Computed values

HSE06 hybrid DFT predicts that PdNiAuIn [Pmmm] has a calculated E$_g$ of 0.00 eV.
r2SCAN meta-GGA gives Mo$_2$NiAs [P2$_1$/m] (at the lattice parameters of Ta$_2$NiAs) a density of states N(E) averaged over approximately E$_F$ ± 0.2 eV of 0.669 states/eV per atom.
PET-MAD-S 1.6 (machine-learned potential) gives Sr$_2$Pb$_2$Mg$_2$P$_2$BiSb [Cm] (remark: without LO-TO splitting) a highest optical phonon frequency at Γ of 275 cm^-1.
PET-OMat-S (machine-learned potential) predicts that Ti$_5$VAlC$_3$ [R3m] has a lowest zone-center optical phonon frequency (negative if imaginary) of 65.81 cm^-1.
DFT (PBEsol) gives Cr$_7$Ge [I4/mmm] (remark: doubtful) a magnetization M of 0.19 μB/atom.
DFT-LDA gives ferruccite (sodium tetrafluoroborate) [Cmcm] (uniaxial strain ∥ [001]: +2.4%) an atomic volume of 11.2 Å³/atom. When unstrained NaBF4 (Cmcm) is measured, the volume is 12.11 Å³/atom (diffraction).
DFT (PBEsol) gives Y$_4$SeTe$_5$ [C2/m] ((010) plane strained biaxially by +1.2%) a calculated E$_g$ of 0.00 eV.
r2SCAN+rVV10 gives SrHgS2O8 [R-3] (remark: doubtful) a hole effective mass (harmonic mean over directions) of 2.512 m₀.
DFT (PBEsol) predicts that GaNbO$_4$ (gallium niobate) [P1] (P1 atomic arrangement with 59% mixed pairs) (remark: doubtful: it relaxed to a cell whose proportions differ from the given one's by over 8%) has an atomic volume of 12.7 Å³/atom. When GaNbO4 (C2) is measured, the volume is 12.59 Å³/atom (diffraction).
SOGGA gives SrZnC$_2$O$_6$ [R$\bar{3}$] a calculated smallest valence-to-conduction band gap at the same k-point of 4.704 eV.
DD-RSH-CAM predicts that PtF$_4$ (platinum tetrafluoride) [I4$_1$md] (uniaxial strain ∥ [110]: +1.5%) has a calculated smallest valence-to-conduction band gap at the same k-point of 5.432 eV.
r2SCAN meta-GGA predicts that Ag (silver) [Fm$\bar{3}$m] ((111) plane strained biaxially by +0.75%) (remark: doubtful: the k-mesh, or the interpolation on it, may be too coarse) has an atomic volume of 17.4 Å³/atom. In the lab, unstrained Ag (Fm-3m) shows a volume of 17.05 Å³/atom (293 K, diffraction).
DFT (PBEsol) gives RbMgCrF$_6$ [P312] a bulk elastic modulus of 40 GPa.
r2SCAN meta-GGA gives LaCe$_2$In$_2$ [Imm2] (uniaxial strain ∥ [100]: -1.6%) a magnetization M of 0.38 μB/atom.
r2SCAN meta-GGA gives MgGa$_2$Se$_3$Te [P1] (P1 atomic arrangement with 42% mixed pairs) a CBM effective mass of 0.23 m₀.
r2SCAN meta-GGA gives Ti$_2$Ag$_5$ [R$\bar{3}$m] an atomic volume of 17.3 Å³/atom.
DFT (PBEsol) predicts that MgPb$_3$Se$_2$Te$_2$ [R3m] (under biaxial strain of -3% in the (10$\bar{1}$0) plane, other dimensions fixed) has a total energy per atom referenced to zero strain of 20.68 meV per atom and an average in-plane stress (tensile positive) of -4.089 GPa.
MACE-MPA-0 (machine-learned potential) predicts that cubic perovskite TlNiF$_3$ ((110) plane strained biaxially by +2%) has an atomic volume of 14.6 Å³/atom.
optB86b-vdW+U gives Cu$_2$CdSiSe$_4$ [I$\bar{4}$2m] a CBM effective mass of 0.08 m₀.
r2SCAN meta-GGA gives MnSeO$_4$ (manganese selenate) [Cmcm] ((001) plane strained biaxially by -2.25%) a longest O bond length in the first coordination shell of 1.674 Å and a (001) out-of-plane strain of 2.585 %.
r2SCAN meta-GGA gives Sc2Pt8P [P4/mmm] (at 3 GPa) a cell parameter a of 3.942 Å, a c-axis length of 10.95 Å, a volumetric mass density of 16.41 g/cm³, an avg. NN distance r$_{NN}$ of 2.630 Å, a minimum first-shell coordination distance d$_{min}$ of Sc of 2.788 Å and a longest Sc bond length in the first coordination shell of 2.832 Å.
r2SCAN meta-GGA gives VAu [P4/mmm] (uniaxial strain ∥ [001]: -3%) a Fermi velocity averaged over the Fermi surface of 3.432 10⁵ m/s.
HSE06 hybrid DFT gives La$_2$NiVO$_6$ [R$\bar{3}$] (remark: not the ground state) a largest local magnetic moment (spin contribution) of 1.726 Bohr magnetons.
HSE06 hybrid DFT gives RbZnAuTe$_2$ [Cmme] ((010) plane strained biaxially by -2.4%) an atomic volume of 33.5 Å³/atom.